First-principles data

hexagonal Lu5Sc3Te (space group P-62m)
functional: SevenNet-0 (machine-learned potential)
mean atomic volume: 27 Å3/atom

hexagonal TaNbCP (space group P-6m2)
functional: PET-OMat-S (machine-learned potential)
mean atomic volume: 17 Å3/atom

SbAs (space group R3m)
functional: PW91
mean atomic volume: 27 Å3/atom
lab value: SbAs (R-3m): volume 25.35 Å³/atom (diffraction)

HfPt2Se2S3Te (space group Cm)
functional: r2SCAN+D3(BJ)
mean atomic volume: 22 Å3/atom

tetragonal ordered Ge0.5Si0.5O2 (space group P-421m)
functional: DFT-PBEsol
mean atomic volume: 9 Å3/atom

monoclinic ordered Hf0.5Zr0.5Br4 (space group P2)
functional: PET-OMAD-S+D3(BJ) (machine-learned potential)
mean atomic volume: 29 Å3/atom

trigonal Cd3S2Se (space group P3m1)
functional: DFT-PBE
mean atomic volume: 27 Å3/atom

monoclinic SbPO4 (antimony(III) phosphate) (space group P21/m)
functional: DFT-PBEsol
mean atomic volume: 14 Å3/atom

rhombohedral AlGaO3 (space group R3c)
functional: DFT (LDA)
mean atomic volume: 9 Å3/atom

In2AlGaSb4 (space group Pm)
functional: PET-OMAD-S (machine-learned potential)
mean atomic volume: 32 Å3/atom

rhombohedral Pb5SSe2Te2 (space group R3m)
functional: PET-MAD-S 1.6 (machine-learned potential)
mean atomic volume: 31 Å3/atom

rhombohedral AlGa3AsP3 (space group R3m)
functional: DFT-PBE
mean atomic volume: 22 Å3/atom

trigonal Sn3Si8Ge (space group P31m)
functional: DFT-r2SCAN
mean atomic volume: 24 Å3/atom

monoclinic Cu3Al (space group P21/m)
functional: PET-OMAD-S (machine-learned potential)
mean atomic volume: 12 Å3/atom

IrCo3 (space group Cmc21)
functional: SevenNet-0 (machine-learned potential)
mean atomic volume: 12 Å3/atom

orthorhombic Al2BN3 (space group Amm2)
functional: rVV10
mean atomic volume: 12 Å3/atom

tetragonal Ba2TiZrO6 (space group P4/mmm)
functional: DFT-PBEsol
mean atomic volume: 14 Å3/atom

rocksalt magnesium selenide
functional: optB88-vdW
mean atomic volume: 21 Å3/atom

monoclinic TaPO5 (space group C2/c)
functional: DFT-r2SCAN
mean atomic volume: 13 Å3/atom
lab value: TaPO5 (P21/c): volume 14.08 Å³/atom (diffraction)

wurtzite ZnTe (space group P63mc)
functional: Stillinger-Weber (force field)
mean atomic volume: 28 Å3/atom
lab value: volume 27.59 Å³/atom (diffraction)

bcc nickel
functional: DFT-r2SCAN
mean atomic volume: 11 Å3/atom
lab value: Ni (Fm-3m): volume 10.94 Å³/atom (293 K, diffraction)

trigonal ordered Si0.25Ge0.75O2 (space group P3)
functional: rigid-ion Morse (force field)
mean atomic volume: 20 Å3/atom

rhombohedral Fe2Co3NiO8 (space group R-3m)
functional: DFT-PBEsol
remark: doubtful
mean atomic volume: 9 Å3/atom

CuAu-ordered Al0.5Ga0.5N
functional: DFT-PBE
mean atomic volume: 11 Å3/atom

triclinic PdBiSb (space group P-1)
functional: DFT-PBE
mean atomic volume: 25 Å3/atom

MgLa2TiO6 (space group R-3)
functional: DFT-PBEsol
mean atomic volume: 12 Å3/atom
lab value: MgLa2TiO6 (P21/c): volume 12.10 Å³/atom (diffraction)

alpha-tungsten(VI) oxide (space group P4/nmm)
functional: PET-OMat-S (machine-learned potential)
mean atomic volume: 14 Å3/atom
lab value: volume 13.83 Å³/atom (diffraction)

monoclinic Al3NPSb (space group Cm)
functional: DFT-PBEsol
mean atomic volume: 18 Å3/atom

cubic ordered Sc0.25In0.75N (space group Pm-3m)
functional: DFT-r2SCAN
mean atomic volume: 12 Å3/atom

monoclinic MgV2O6 (magnesium metavanadate) (space group C2/m)
functional: DFT-r2SCAN
mean atomic volume: 13 Å3/atom
lab value: volume 11.28 Å³/atom (diffraction)

orthorhombic FeB4 (iron tetraboride) (space group Pnnm)
functional: DFT-PBEsol
mean atomic volume: 7 Å3/atom
lab value: volume 7.28 Å³/atom (diffraction)

monoclinic Sb3Al2GaP2As4 (space group Cm)
functional: rev-vdW-DF2
mean atomic volume: 24 Å3/atom